Ba2Hf2O5S in Pmmm; DFT (PBE); heat of formation: -2.97 eV/atom
rhombohedral Al2B3N5 in No. 160; HSEsol; calculated bandgap energy: 3.97 eV
monoclinic HgCd3Te4 in No. 8, -1% biaxial strain in the (100) plane; DFT (PBEsol); largest Te–ligand distance in the first coordination shell: 2.814 Å; lattice strain Δd/d_0 of the (100) planes: 0.845 %
monoclinic GeSi2N4 in No. 6, -1.6% uniaxial strain along [001]; HSE06@PBE; calculated bandgap energy: 5.24 eV
cubic CeO in No. 225; DFT (PBEsol); VRH Poisson's ratio: 0.277; isotropic aggregate V_P: 5.707 km/s; polycrystalline transverse sound velocity: 3.167 km/s; Debye temperature Θ_D from the average sound velocity: 427.5 K
h-BN in P63/mmc, at 3 GPa; HSE06@PBE; calculated bandgap energy: 4.49 eV; vs measured: BN (hexagonal, P63/mmc) at ambient pressure: band gap 5.95 eV (single crystal, direct, estimated from experiment)
zinc-blende GaN in F-43m; MS2; effective mass of electrons: 0.13 mₑ; vs measured: electron mass 0.15 m_e (zincblende, band edge)
trigonal Al2LuYO6 in No. 164; r²SCANh; calculated bandgap energy: 5.00 eV
cubic AlNi2Ru in No. 225; PET-OMat-S (machine-learned potential); minimum optical phonon frequency ω_min at the Γ point (imaginary modes negative): 136.0 cm^-1
monoclinic CrHf2N3 in No. 15; DFT (PBEsol); heat of formation: -1.48 eV/atom
cubic NiLuP in No. 216; DFT (PBEsol) (remark: doubtful); low-frequency dielectric constant: 19.4
GeSb2S4, two-dimensional structure; DFT (PBE); minimum optical phonon frequency ω_min at the Γ point (imaginary modes negative): 32.82 cm^-1
TaMoTe4 in P-6m2; DFT-LDA (remark: doubtful: it includes the strain energy of another functional's geometry); heat of formation: -0.30 eV/atom
orthorhombic NiFeMn in No. 42; MACE-MPA-0 (machine-learned potential); shear modulus (VRH average): 74.60 GPa; isotropic Young's modulus in the Voigt–Reuss–Hill (VRH) scheme: 183.1 GPa; VRH Poisson's ratio: 0.227; isotropic aggregate V_P: 5.067 km/s; polycrystalline transverse sound velocity: 3.012 km/s; Debye temperature Θ_D from the average sound velocity: 441.1 K; vs measured: NiFeMn (alloy, Fm-3m): shear modulus 76.1 GPa (293 K)
3C-GeC; GFN1-xTB (tight binding); mean atomic volume: 12.4 Å³ per atom
SrMgS2 in R-3m; DFT (PBE); minimum optical phonon frequency ω_min at the Γ point (imaginary modes negative): 128.7 cm^-1; average ε_∞: 5.188